{"compound": "AlPtMo6", "space_group": "Pm-3", "system": "neutral Pt vacancy defect (v_Pt), 32-atom supercell, elemental reference states", "method": "PET-OMat-S (machine-learned potential)", "ΔEf [eV]": 3.87}
{"compound": "HInO2", "space_group": "Pmn21", "system": "(100) surface, 8.3 Å film", "measured": "HInO2 (Pmn21): optical gap 3.7 eV (at an unstated temperature, by diffuse reflectance, on a powder)", "method": "PW91", "theoretical smallest direct gap [eV]": 1.478}
{"compound": "ScInN2", "space_group": "R-3m", "system": "Pb substituting for Sc, 1 in 7", "method": "r2SCAN meta-GGA", "cell spin magnetic moment [μB]": 0.926, "maximum atom-resolved spin moment [μB]": 0.164}
{"compound": "rock salt potassium fluoride(110) surface", "system": "film 3.8 angstroms in thickness", "method": "DFT-LDA", "electron affinity χ [eV]": 1.14}
{"compound": "stishovite (silica)", "system": "(110) surface plane, film 8.9 angstroms in thickness", "measured": "SiO2 (amorphous): electron affinity 0.9 eV (298 K)", "method": "DFT-LDA", "electron affinity χ [eV]": 4.38}
{"compound": "InAlN2", "space_group": "P3m1", "system": "(11-20) surface, 6.6 Å film", "method": "DFT (PBE)", "ionization potential [eV]": 5.32}
{"compound": "TiHfGe2Si2", "space_group": "C2", "method": "DFT (PBE)", "E_form [eV per atom]": -0.44}
{"compound": "Al4CuIr", "space_group": "I422", "system": "Ag-on-Cu substitution (Ag_Cu), 1 out of 4", "method": "DFT (PBE)", "mean density of states in a window of roughly ±0.4 eV centred on EF [states/eV per atom]": 0.428}
{"compound": "B2 MgAu", "method": "DFT (PBEsol)", "mean density of states in a window of roughly ±0.4 eV centred on EF [states/eV per atom]": 0.278}
{"compound": "C54-titanium disilicide(001) surface", "system": "film 8.5 angstroms in thickness", "measured": "TiSi2 (Fddd): work function 3.95 eV", "method": "DFT (PBE)", "WF [eV]": 3.77}
{"compound": "Pt3SnSSe7", "space_group": "Pm", "system": "neutral Pt vacancy defect (v_Pt) (next to 1 S and 5 Se), 24-atom supercell, elemental reference states", "method": "PET-OMat-S (machine-learned potential)", "remark": "doubtful: it includes the strain energy of another functional's geometry", "ΔEf [eV]": 2.65}
{"compound": "ordered Sn0.5Si0.5O2(110) surface", "space_group": "C2221", "system": "film 15.4 angstroms in thickness", "method": "r2SCAN meta-GGA", "electron affinity χ [eV]": 5.40}
{"compound": "V2ScYSi4S4", "space_group": "I4mm", "method": "r2SCAN meta-GGA", "theoretical E_gap [eV]": 0.00}
{"compound": "Au3Pd", "space_group": "Fm-3m", "measured": "Au3Pd (alloy, Fm-3m): formation enthalpy -32 kJ/mol (298 K, direct reaction calorimetry)", "method": "PET-MAD-S 1.6 (machine-learned potential)", "E_form [eV per atom]": -0.04}
{"compound": "GaBaLiP2(100) surface", "space_group": "I-4m2", "system": "film 4.0 angstroms in thickness", "method": "DFT (PBE)", "remark": "doubtful: it includes the strain energy of another functional's geometry", "E_surf [J m⁻²]": 0.54}
{"compound": "NiAs-type chromium antimonide(11-20) surface", "space_group": "P63/mmc", "system": "film 3.9 angstroms in thickness", "method": "DFT (PBE)", "net spin moment [μB per atom]": 1.50}
{"compound": "δ-SnAu(11-20) surface", "system": "film 6.5 angstroms in thickness", "method": "PET-OMAD-S (machine-learned potential)", "E_surf [J m⁻²]": 0.77}
{"compound": "Hg3Cd3S3TeSe2", "space_group": "P31m", "method": "HSE06 hybrid DFT", "remark": "doubtful: it includes the strain energy of another functional's geometry", "ΔE_mix vs. P3m1 CdHgSSe and P3m1 CdHgSTe [meV/atom]": -0.593}
{"compound": "silver(II) fluoride", "space_group": "P21/c", "method": "DFT-LDA", "mean density of states in a window of roughly ±0.2 eV centred on EF [states/eV per atom]": 0.531}
{"compound": "fcc cobalt(001) surface", "system": "film 6.9 angstroms in thickness", "measured": "Co (Fm-3m): mean surface energy 2.282 J/m² (high temperature, near melting point)", "method": "SevenNet-0 (machine-learned potential)", "E_surf [J m⁻²]": 2.29}
{"compound": "B31 manganese phosphide(001) surface", "system": "film 5.8 angstroms in thickness", "method": "DFT (PBE)", "WF [eV]": 5.03}
{"compound": "alpha-SnO", "space_group": "P4/nmm", "system": "neutral O vacancy, under -0.75% of biaxial strain in the (001) plane, 32-atom cell", "method": "DFT-LDA", "mean density of states in a window of roughly ±0.4 eV centred on EF [states/eV per atom]": 0.059}
{"compound": "GaInSeTe", "space_group": "P3m1", "system": "sheet, 3-layer slab", "method": "PBE+D3(BJ)", "remark": "doubtful", "electron affinity χ [eV]": 4.44}
{"compound": "Mo2W2Se5Te3", "space_group": "P3m1", "system": "neutral Se vacancy defect (v_Se) (site 4 of 5), supercell of 36 atoms", "method": "rev-vdW-DF2", "average outward breathing displacement of the defect's nearest neighbours [angstrom]": -0.058, "displacement d_max of the most displaced host atom [angstrom]": 0.062}